* α-Cd3P2 (P42/nmc): r2SCAN+D4 volume 23.5 Å³ per atom; vs observed: Cd3P2 (Pn-3m): volume 22.25 Å³/atom (diffraction)
* Zn2Mo3O8 (P63mc, no. 186): rVV10 volume 11.4 Å³ per atom; vs observed: volume 11.06 Å³/atom (293 K, diffraction)
* FeGe(OH)6 (P1): RPBE volume 8.3 Å³ per atom
* CsCl-type TlI (Pm-3m): vdW-DF2 volume 42.9 Å³ per atom; vs observed: volume 36.99 Å³/atom (diffraction)
* D022 TaPd3 (I4/mmm, no. 139): HSEsol volume 14.7 Å³ per atom; vs observed: volume 15.01 Å³/atom (diffraction)
* β-pyrochlore RbOs2O6: B3LYP volume 14.7 Å³ per atom; vs observed: volume 14.37 Å³/atom (300 K, diffraction)
* 3C-SiC (F-43m): r2SCAN+D3 volume 10.2 Å³ per atom; vs observed: volume 10.35 Å³/atom (diffraction)
* fcc YH2: revPBE volume 12.0 Å³ per atom; vs observed: volume 11.71 Å³/atom (diffraction)
* Mg2Cu (Fddd, no. 70): DFT (PBEsol) volume 17.6 Å³ per atom; vs observed: volume 18.22 Å³/atom (diffraction)
* β-Ga2Se3 (Cc): HSE06+D3 volume 23.8 Å³ per atom; vs observed: volume 24.56 Å³/atom (diffraction)
* gray tin (Sn): revPBE+D3 volume 35.2 Å³ per atom; vs observed: volume 34.19 Å³/atom (diffraction)
* weissbergite (TlSbS2) (P-1, no. 2): BEEF-vdW volume 30.9 Å³ per atom; vs observed: volume 26.66 Å³/atom (diffraction)
* TlAsSe2 (P21/c, no. 14): optB88-vdW volume 28.5 Å³ per atom; vs observed: volume 27.29 Å³/atom (293 K, diffraction)
* gamma-TiAl: RPBE volume 16.6 Å³ per atom
* Ag2MoI4O14 (C2/c, no. 15): HSE06 hybrid DFT volume 15.3 Å³ per atom; vs observed: volume 14.80 Å³/atom (293 K, diffraction)
* Heusler Ni2HfAl (Fm-3m): BEEF-vdW volume 14.2 Å³ per atom